Computed values

r2SCAN+rVV10 predicts that CsCoTiO4 in Pmmn has a ΔEf of -2.36 eV/atom. r2SCAN gives alpha-quartz-type boron arsenate a volume per atom of 10.3 Å3/atom. When BAsO4 (P3121) is measured, the volume is 10.25 Å³/atom (diffraction). r2SCAN predicts that NaErS2 in R-3m (remark: 4f moments left out) has a total magnetic moment per atom of 0.00 Bohr magnetons per atom. r2SCAN+rVV10 predicts that FeOCl in Pmmn has a layer exfoliation energy of 15.0 meV Å⁻². r2SCAN predicts that Ca2Ti3O8 in C2/m has a mass density of 3.65 g/cc, an energy above the convex hull of competing phases of 5 meV per atom and a cohesive energy of the solid of 6.56 eV/atom. r2SCAN predicts that KBOC in R3m has an ion-clamped dielectric constant (r²SCAN) of 2.41. r2SCAN predicts that MgV2B6 in P6/mmm has a total magnetic moment per atom of 0.00 Bohr magnetons per atom. r2SCAN, harmonic predicts that KCdP in P6_3/mmc (element: K) has a square root of the one-axis MSD of potassium atoms at 298 K calculated with the r²SCAN functional of 0.144 Å. r2SCAN+rVV10 gives Rb4OBr2 in I4/mmm a mass density of 3.47 g/cc, an energy above the convex hull of competing phases of 17 meV per atom and a cohesive energy of the solid of 2.92 eV/atom. r2SCAN predicts that BaMg2Cd6 in R-3m has a ΔEf of -0.19 eV/atom. r2SCAN predicts that LiNdMg2 in Fm-3m has a mass density of 3.27 g/cc, an energy above the convex hull of competing phases of 84 meV per atom and a N(EF) of 0.43 per eV per atom. PBEsol+DMFT at 600 K, paramagnetic gives CsRuSe2 in C2/c (double counting: following, kelvin: 600) a gap in the paramagnetic DMFT spectral function of 0.0 eV, a DMFT mass enhancement 1/Z of 1.3, a linear specific-heat coefficient γ (DMFT, per f.u.) of 9.7 mJ/(mol K²), a largest persistent on-site moment along one axis in the paramagnetic DMFT solution of 0.5 μ_B and a maximum DMFT instantaneous local moment √⟨m_z²⟩ of 1.67 μ_B. PBE predicts that MnAuSn in F-43m has a mass density of 9.51 g/cc, an energy above the convex hull of competing phases of 97 meV per atom, a cohesive energy of the solid of 3.40 eV/atom and a N(EF) of 0.29 per eV per atom. r2SCAN predicts that EuAg5 in P6/mmm has a largest local moment of 6.90 μ_B, a magnetic polarization J of 0.67 T, an unsigned degree of spin polarisation at EF of 33 % and an energy of the lowest non-ferromagnetic order relative to the ferromagnetic state of 11 meV per magnetic atom. r2SCAN predicts that Fe9Rh3Ir4 in Pm-3m has a ΔEf of -0.20 eV/atom. r2SCAN gives TlNdS2 in R-3m a volume per atom of 28.2 Å3/atom.